Calculated properties

LDA run on lanthanum bismuth iron oxide LaBiFe2O6 in R32, #155 (remark: doubtful: it includes the strain energy of another functional's geometry) finished: E_f = -2.15 eV per atom
HSE06@PBE run on magnesium metasilicate (MgSiO3) in R32, #155, +2.4% strain along [1-100], no Poisson relaxation finished: computed lowest direct bandgap = 6.624 eV; vs experiment: unstrained MgSiO3 (enstatite, Pbca): band gap 8.8 eV (300 K, normal-incidence specular reflectance)
WC run on rubidium lanthanum gold oxide RbLaAu4O8 in I-4, #82, under biaxial strain of -3.6% in the (001) plane (remark: doubtful) finished: reciprocal of the direction-averaged inverse hole effective mass = 3.447 mₑ
LDA run on Ge2Al2S5 in P-3m1, #164 finished: cell volume per atom = 18.3 Å³/atom
PBEsol run on NiAuIn2 intermetallic in P2/m, #10, under biaxial strain of -1.5% in the (100) plane finished: cell volume per atom = 19.1 Å³/atom
PBEsol run on GeSiC2 in P3m1, +2.4% biaxial strain in the (11-20) plane finished: cell length a = 3.198 Å, lattice parameter c = 5.303 Å, calculated density = 4.479 g cm⁻³, mean NN distance = 1.935 Å, minimum first-shell coordination distance d_min of Ge = 1.963 Å, longest Ge–neighbour distance in the first coordination sphere = 2.038 Å
MACE-MPA-0 (machine-learned potential) run on Ag9In2Sn in P2/m finished: isotropic shear modulus μ (Hill approximation) = 17.78 GPa, Hill-averaged Young's modulus = 49.09 GPa, Poisson's ratio ν_H in the Hill approximation = 0.381, longitudinal sound velocity v_l (polycrystalline) = 3.113 km/s, polycrystalline transverse sound velocity = 1.367 km/s, Debye temperature (elastic) = 171.6 K
r2SCAN run on orthorhombic PtSi in Pnma, -1.5% biaxial strain in the (010) plane finished: cell volume per atom = 14.9 Å³/atom; vs experiment: unstrained PtSi (Pnma): volume 14.79 Å³/atom (diffraction)
PBE run on rhombohedral BiAlO3 finished: E_f = -2.03 eV per atom
PW91 run on zirconium titanium carbide ZrTiC2 in P4/mmm, #123 finished: E_f = -0.84 eV per atom
PBEsol run on iron vanadium oxide FeV2O6 in C2/m, #12 finished: magnetic moment = 0.44 Bohr magnetons per atom
PET-MAD-S 1.6 (machine-learned potential) run on InAlAsSb in Pm, #6, +2.25% strain along [100], no Poisson relaxation finished: E(ε) − E(0) = 4.006 meV/atom, tension-positive uniaxial stress = 1.964 GPa